formula & space group & system & experimental value & functional & remark & net magnetic moment μ [μ_B/atom] \\
\hline
rhombohedral LaFeO3 & R-3c & -1.2% biaxial strain in the (0001) plane & unstrained LaFeO3 (orthorhombic perovskite, Pnma): saturation moment per atom 0.0088 μB (single crystal, in a saturating field, weak ferromagnetic moment of canted antiferromagnet) & AM05 & - & 0.68 \\
cubic Co$_3$Si & Pm-3m & (111)-plane biaxial strain: +0.75% & - & TPSS & - & 0.78 \\
rhombohedral MnMgC$_2$O$_6$ & R-3 & - & - & LDA+U & - & 0.50 \\
cubic Nd$_3$InN & Pm-3m & - & - & GGA-PBEsol & - & 2.13 \\
tetragonal MnFe$_2$Ni & P4/mmm & 2.5 GPa & - & r²SCAN & - & 2.49 \\
L12 Mn$_3$Ge & Pm-3m & (001)-plane biaxial strain: +1% & unstrained Mn3Ge (D0_22, I4/mmm): saturation moment per atom 0.23 μB (298 K, composition Mn3.4Ge) & r²SCAN & - & 2.36 \\
triclinic MnCr$_2$S$_4$ & P-1 & at the lattice parameters of MnCr$_2$Se$_4$ & unstrained MnCr2S4 (Fd-3m): saturation moment per atom 0.1757 μB (single crystal, 1.8 K, SQUID magnetometry) & HSE & doubtful & 0.00 \\
tetragonal FePt$_2$Ni & P4/mmm & - & - & WC & - & 1.16 \\
L12-ordered CoPt$_3$ & - & - & saturation moment per atom 0.61 μB & r2SCAN+rVV10 & doubtful: the run may have ended in a false, metastable or unconverged electronic or spin state & 0.83 \\
tetragonal Mn$_3$CoSn$_8$ & P422 & - & - & HSE & - & 0.14 \\
CaRhCoP2 & I-4m2 & +4.5% shear strain between [110] and [001] & - & LDA & - & 0.12 \\
trigonal NiNbTe & P3m1 & at the lattice parameters of NiSbTe & - & HSE & - & 0.33 \\
CoNi3Mn2 & P3m1 & - & - & HSE & - & 2.21 \\
orthorhombic MgMnPt$_2$ & Pmmm & [110] axis strained uniaxially by +0.75% & - & PBEsol+SOC & - & 0.00 \\
rhombohedral MnSiO$_3$ & R-3 & at the lattice parameters of MnGeO$_3$ & - & HSE & - & 0.00 \\
tetragonal Mn$_2$GaGe & I4mm & - & - & HSE & - & 2.00 \\
trigonal CaRh$_2$O$_6$ & P-31m & - & - & MS1 & - & 0.44 \\
cubic TiMnRhSn & F-43m & at the lattice parameters of TiMnCoSn & - & GGA-PBEsol & - & 0.00 \\
tetragonal MnAu$_4$ & I4/m & - & saturation moment per atom 0.83 μB (Ni4Mo type, 0 K, ordered state) & WC & - & 0.83 \\
CoCd2O3 & Cc & - & - & HSE12 & not the ground state & 0.50 \\
tetragonal Fe$_2$RuCd$_3$ & P4/mmm & - & - & PBEsol+SOC & - & 0.95 \\
tetragonal SrMnGe & P4/nmm & [001] axis strained uniaxially by -1% & - & GGA-PBEsol & - & 0.73 \\
orthorhombic VCu$_5$ & Cmmm & - & - & HISS & not the ground state; doubtful: the cell isn't fully relaxed & 0.47 \\
tetragonal MnFe$_2$ZnN & P4/mmm & (110)-plane biaxial strain: +2% & - & r²SCAN & - & 1.64 \\